DFT results

With PBE+rVV10L, we obtain for TiP-type ZrAs [P6_3/mmc, no. 194] a density of states within about 0.4 eV of the Fermi level of 0.356 states/eV per atom.
With DFT (r2SCAN), we obtain for Ni2AgSn [R-3m, no. 166] (biaxially strained by +1.6% in the (111) plane) a density of states within about 0.4 eV of the Fermi level of 0.570 states/eV per atom.
With optB88-vdW, we obtain for In2NSb [P-4m2] a density of states within about 0.4 eV of the Fermi level of 0.433 states/eV per atom.
Calculations on beta1-Ni3Si with DFT (PBEsol) (remark: doubtful) yield a density of states within about 0.4 eV of the Fermi level of 0.502 states/eV per atom.
Calculations on RuIr [R-3m, no. 166] with DFT (r2SCAN) yield a density of states within about 0.4 eV of the Fermi level of 0.905 states/eV per atom.
Calculations on v_Bi^0 in NaCl-type YBi (supercell size: 32 atoms) with DFT (PBE) yield a density of states within about 0.4 eV of the Fermi level of 0.273 states/eV per atom.
With DFT (r2SCAN), we obtain for O_N (site 1 of 3) in ordered W0.8Mo0.2N [P-6m2, no. 187] (substitution level 1/20) (remark: doubtful: the cells may differ in a second way, such as a distortion that only some of them made, so their differences needn't come from the stated change) a density of states within about 0.4 eV of the Fermi level of 0.476 states/eV per atom.
Calculations on Hf substituting for Ta in TaSiAs [P4/nmm] (1 in 8) with DFT (PBEsol) yield a density of states within about 0.4 eV of the Fermi level of 0.245 states/eV per atom.
Calculations on AuCoAs2 [P-3m1, no. 164] with rSCAN yield a density of states within about 0.4 eV of the Fermi level of 0.629 states/eV per atom.
With DFT (r2SCAN), we obtain for Si_i^0 in orthorhombic PtSi [Pnma, no. 62] (supercell size: 32 atoms) a density of states within about 0.4 eV of the Fermi level of 0.296 states/eV per atom.
Calculations on Nb_Ta in TaMo2N3 [Pmm2, no. 25] (25% Nb substitution) with SCAN yield a density of states within about 0.4 eV of the Fermi level of 0.419 states/eV per atom.
With DFT (r2SCAN), we obtain for a neutral Mo vacancy in HfMoN2 [P-6m2] (32-atom cell) a density of states within about 0.4 eV of the Fermi level of 0.433 states/eV per atom.
Calculations on Mo4CoPtNi2 [P4/mmm, no. 123] with DFT (PBEsol) yield a density of states within about 0.4 eV of the Fermi level of 0.896 states/eV per atom, a spin polarisation near the Fermi level of 5.99 % and a largest spin moment on one atom of 0.773 μB.
Calculations on fcc Ir with DFT (PBEsol) yield a density of states within about 0.4 eV of the Fermi level of 0.938 states/eV per atom.
With DFT (PBE), we obtain for N_C^0 in Hf2Zr2CN3 [P-6m2, no. 187] (supercell size: 32 atoms) a density of states within about 0.4 eV of the Fermi level of 0.268 states/eV per atom.
With GFN1-xTB (tight binding), we obtain for a neutral Se vacancy (site 2 of 2) in Nb2S3Se [P3m1] (36-atom cell) a density of states within about 0.4 eV of the Fermi level of 1.005 states/eV per atom.
Calculations on a neutral Lu vacancy in LuPd3 [Pm-3m] (32-atom cell) with DFT (PBEsol) (remark: doubtful) yield a density of states within about 0.4 eV of the Fermi level of 0.698 states/eV per atom.
With DFT (PBEsol), we obtain for TiNiSi2 [P4/mmm, no. 123] a density of states within about 0.4 eV of the Fermi level of 0.529 states/eV per atom.
Calculations on Sb_Sn (next to 2 C) in Sn2Si2CGe3 [Pm, no. 6] (25% Sb substitution) with DFT (PBEsol) yield a density of states within about 0.4 eV of the Fermi level of 0.141 states/eV per atom.
With WC, we obtain for Hf_Ti (8-fold site) in Ti5Ge3 [P6_3/mcm, no. 193] (substitution level 1/20) a density of states within about 0.4 eV of the Fermi level of 0.722 states/eV per atom.
Calculations on 211 MAX phase Nb2AlC with DFT (PBE) yield a density of states within about 0.4 eV of the Fermi level of 0.369 states/eV per atom.
With DFT (PBEsol), we obtain for barringerite (Fe2P) (remark: doubtful) a density of states within about 0.4 eV of the Fermi level of 1.011 states/eV per atom and a spin polarisation near the Fermi level of -37.39 %.
With DFT (PBE), we obtain for fcc Rh a density of states within about 0.4 eV of the Fermi level of 1.427 states/eV per atom, a shear modulus (Hill average) of 156.2 GPa, a Young's modulus (Hill average) of 391.1 GPa, an elastic constant C11 of 422.0 GPa, an elastic constant C12 of 183.1 GPa and an elastic constant C44 of 187.0 GPa. Measurements on it find a shear modulus of 153 GPa, a Young's modulus of 378.54 GPa, a C11 of 413 GPa (single crystal), a C12 of 193.5 GPa (single crystal, 300 K) and a C44 of 184 GPa (fcc, 300 K).
With PBE+D3(BJ), we obtain for Ga_Nb in ordered Ta0.5Nb0.5SeTe [P-6m2, no. 187] (substitution level 1/4) a density of states within about 0.4 eV of the Fermi level of 0.726 states/eV per atom.